Simulation summary

hybrid DFT (HSE06) gives Ga4IrPdLa2 (space group Amm2) a DOS near E_F (about ±0.2 eV) of 0.457 states/eV per atom, an arithmetic mean of the Voigt and Reuss shear moduli of 31.85 GPa, a Hill Young's modulus E_H of 85.10 GPa, a ν_H of 0.336, a polycrystalline longitudinal sound velocity of 3.865 km s⁻¹ and a S-wave velocity of the polycrystalline material of 1.922 km s⁻¹.

DFT (LDA) gives Pt3Ru (space group P4/mmm) an average volume per atom of 14.3 A^3/atom.

DD-r²SCANH predicts that SnSr2Ba3S6 (space group C2) has a computed band gap E_g of 3.22 eV.

SCAN gives Ca2CuO3 (space group Immm) (on the lattice of Sr2CuO3) a DOS near E_F (about ±0.2 eV) of 0.127 states/eV per atom.

r²SCAN+SOC predicts that Zr2InN (space group P63/mmc) (-0.75% uniaxial strain along [0001]) has an average volume per atom of 17.4 A^3/atom.

N12 predicts that ordered LiBa0.5Sr0.5As (space group P-3m1) has a Debye temperature from elastic wave velocities of 292.3 K.

GW (G₀W₀@r²SCAN) predicts that Cd4ZnBeSe6 (space group Cm) (constrained to the BeZnCd4S6 lattice) has a computed lowest direct band-gap energy E_dir of 2.661 eV.

optB88-vdW gives Pb3Si5 (space group Pmm2) a DOS near E_F (about ±0.4 eV) of 0.262 states/eV per atom, an arithmetic mean of the Voigt and Reuss shear moduli of 19.50 GPa, a Hill Young's modulus E_H of 51.20 GPa, a maximum zone-centre vibrational frequency of the computational cell of 429.3 cm-1, a ν_H of 0.313 and a polycrystalline longitudinal sound velocity of 3.536 km s⁻¹.

r²SCAN+D3(BJ) gives scheelite-type scandium orthovanadate (biaxial ε_∥ = -0.75%, (001) plane) an average volume per atom of 10.2 A^3/atom. Experiment gives unstrained ScVO4 (I41/amd) a volume of 11.72 Å³/atom (diffraction).

MACE-MPA-0 (machine-learned potential) gives SnLiPd2 (space group Fm-3m) an average volume per atom of 16.0 A^3/atom. As measured, it has a volume of 15.36 Å³/atom (diffraction).

r²SCAN+rVV10+SOC gives GaAgCsFrCl6 (space group F-43m) an average volume per atom of 26.7 A^3/atom.

WC predicts that CdBeSSe (space group P3m1) has an average volume per atom of 20.5 A^3/atom.

r²SCAN+rVV10 predicts that titanium orthosilicate (TiSiO4) (space group P2/c) has a formation enthalpy of -3.12 eV per atom.

DFT (r2SCAN) predicts that ordered InP0.4As0.6 (space group I-4m2) (remark: without LO-TO splitting) has a top zone-centre optical mode of 319 cm-1.

r²SCAN+D3(BJ) predicts that δ-gallium monoselenide ([11-20] axis strained uniaxially by +1%) has a ΔE vs. the undeformed cell of 0.714 meV atom⁻¹ and a uniaxial stress (tension positive) of 0.920 GPa.

MACE-MPA-0 (machine-learned potential) predicts that AlCuNiZr (space group F-43m) has a formation enthalpy of -0.48 eV per atom.